DFT results

crystal, symmetry, case, experiment, theory, volume per atom [Å^3/atom]
KBrCl2, R-3m, -, -, r²SCAN, 29
InZn2CoMg2, C2/m, -, -, r²SCAN, 17
Ge3SSe5, P3m1, -, -, r2SCAN+rVV10, 22
Hg3HfTi2N6, C2/m, -, -, r²SCAN, 14
K2NiF4-type SnBa2O4, -, "biaxial ε∥ = +0.8%, (001) plane", unstrained SnBa2O4 (I4/mmm): volume 16.17 Å³/atom (diffraction), GGA-PBEsol, 16
AlYSc2N4, P4mm, -, -, DFT-LDA, 11
NaCl, -, "biaxial ε∥ = +1.6%, (110) plane", unstrained NaCl (Fm-3m): volume 22.19 Å³/atom (diffraction), rSCAN, 22
δ-Al3Pd2, P-3m1, pressure: 1.5 GPa, -, r2SCAN+SOC, 16
SnIn6ZnN8, P-42m, -, -, PET-OMat-S (machine-learned potential), 16
ZrTiPd2Si4, P4mm, -, -, PET-OMAD-S (machine-learned potential), 15
HgCd2S3, I-4m2, -, -, TM, 25
InGaBAlSb4, Pm, -, -, PET-OMAD-S (machine-learned potential), 27
KNaC2N2, Pmc21, -, -, r²SCAN, 32
VWTaC3, R3, -, -, r2SCAN+SOC, 10
L12 Pt3Hf, Pm-3m, "biaxial ε∥ = -1.5%, (001) plane", unstrained Pt3Hf (P63/mmc): volume 15.83 Å³/atom (diffraction), r2SCAN+D3(BJ)-ATM+SOC, 16
Rh5Mg, R32, "biaxial ε∥ = -2.4%, (0001) plane", -, r²SCAN, 14
InAl2GaAs2Sb2, Pm, +1.5% biaxial strain in the (010) plane, -, PET-OMAD-S (machine-learned potential), 28
GaTa3C, Cmcm, -, -, PET-OMAD-S (machine-learned potential), 14
Ni2TaSi2, Fmmm, -, -, HSE, 13
In2AsPSe8, P1, -, -, PET-MAD-S 1.6+D3(BJ) (machine-learned potential), 28
AlTa8, I4/mmm, "biaxial ε∥ = +0.5%, (001) plane", -, EAM (force field), 18
Sn3PbTe3Se, Amm2, -, -, SG4, 30
SnCoLa2, R3m, -, -, GGA-PBEsol, 24
VGaO4, Cmcm, -, -, r²SCAN, 12